Calculated properties

Q: What does PET-OMat-S (machine-learned potential) give for ordered Cs$_{3}$P$_{0.5}$As$_{0.5}$ in #187?
A: The second-order elastic constant C$_{44}$ is 3.38 GPa.

Task: estimate the DFT (r2SCAN) result for Al$_{2}$Tl$_{2}$SO$_{3}$ in #166 (remark: doubtful: it includes the strain energy of another functional's geometry).
Answer: heat of formation -1.99 eV/atom

Task: estimate the DFT (PBE) result for Ni$_{6}$Co$_{5}$Er$_{3}$B$_{4}$ in #191.
Answer: volume 11.8 Å³/atom

Task: estimate the MACE-MPA-0+D3(BJ) (machine-learned potential) result for BiSbS3 in R3m (+3% uniaxial strain along [1-100]).
Answer: energy relative to the unstrained structure 3.380 meV atom⁻¹ and uniaxial normal stress (compression negative) 1.469 GPa

When TiO2 (anatase, I41/amd) is measured, the hole mass is 0.8 m_e.
Q: What does DFT (PBEsol) give for rutile titanium(IV) oxide?
A: The harmonic mean of the directional hole effective masses is 3.613 m₀.

Task: estimate the DFT (LDA) result for CuPt$_{3}$ in #65 (keeping the Pt$_{3}$Pd lattice).
Answer: DOS within ~0.2 eV of E$_{F}$ 0.884 states/eV per atom

Task: estimate the DFT (PBE) result for PtCoFe$_{2}$ in #65.
Answer: magnetic moment 1.86 μB/atom

Task: estimate the DFT (r2SCAN) result for CuPt-ordered In2PAs in R3m (+3% biaxial strain in the (10-10) plane, other dimensions held).
Answer: energy relative to the unstrained structure 21.03 meV atom⁻¹ and mean in-plane stress σ$_{∥}$ (positive = tensile) 3.893 GPa

Experimentally, LaSe (Fm-3m) has a volume of 27.60 Å³/atom (diffraction).
Q: What does DFT (PBE) give for rock-salt LaSe in Fm-3m?
A: The volume is 28.4 Å³/atom.

In the lab, Si (diamond cubic, Fd-3m) shows a highest zone-centre phonon of 520 cm⁻¹ (single crystal, micro-Raman).
Q: What does DFT (PBE) give for β-tin Si in I41/amd (remark: without LO-TO splitting)?
A: The maximum zone-center phonon frequency (no LO-TO splitting) is 332 cm^-1.

Measurements on MnSn2 (I4/mcm) find a = 6.659, c = 5.447 Å (C16).
Q: What does DFT (PBE) give for MnSn2 in I4/mcm?
A: The unit-cell edge length a is 6.644 Å, the c-axis lattice parameter is 5.413 Å, the ρ is 8.126 g/cm^3 and the average nearest-neighbor distance ⟨d$_{NN}$⟩ is 2.786 Å.

Q: What does DFT (PBE) give for AlMgNaO$_{3}$ in #15 (remark: doubtful: it includes the strain energy of another functional's geometry)?
A: The heat of formation is -2.31 eV/atom.

Q: What does DFT (LDA) give for Ni$_{4}$SiGeO$_{8}$ in #216 (-3% biaxial strain parallel to (001))?
A: The largest local spin magnetic moment μ$_{spin}$ is 1.527 μB.

Experiment gives FeCr2S4 (Fd-3m) an ordered moment of 4.2 μB (powder, for Fe, neutron diffraction).
Task: estimate the DFT (PBEsol) result for spinel iron thiochromite (remark: not the ground state).
Answer: largest local spin magnetic moment μ$_{spin}$ 3.030 μB

Q: What does PET-OMat-S (machine-learned potential) give for NbMoO5 in Amm2 (+2% biaxial strain in the (010) plane)?
A: The volume is 14.5 Å³/atom.

Task: estimate the DFT (r2SCAN) result for ordered In$_{0.25}$Sc$_{0.75}$N in #187.
Answer: volume 13.7 Å³/atom